Simulation summary

Task: estimate the DFT-r2SCAN result for a (110)-oriented cubic RhSbS surface (No. 198).
Answer: γ_surf 1.36 J/m^2

Q: What does DFT-r2SCAN give for tetragonal Al4Ba (No. 139)?
A: The V/N is 23.6 Å³ per atom.

Q: What does DFT-r2SCAN give for cubic IrCe3I3 (No. 214)?
A: The V/N is 35.6 Å³ per atom.

Task: estimate the DFT-r2SCAN result for a (001)-oriented tetragonal AgZrMg surface (No. 129).
Answer: γ_surf 0.79 J/m^2

Q: What does optB86b-vdW give for rhombohedral Ir3La (No. 166)?
A: The calculated band gap is 0.00 eV.
Experiment gives it a band gap of 0 eV (a metal, no gap).

Q: What does HSEsol give for zinc-blende CdTe (No. 216)?
A: The formation energy per atom is -0.54 eV atom⁻¹.
Experiment gives CdTe (F-43m) a formation enthalpy of -100 kJ/mol (β).

Task: estimate the DFT-HSE06 result for orthorhombic VCrMgO4 (No. 74).
Answer: highest zone-centre vibrational wavenumber from HSE06, excluding the LO shift 688 cm-1

Q: What does DFT-HSE06 give for kilchoanite (Ca3Si2O7)?
A: The calculated band gap is 6.43 eV.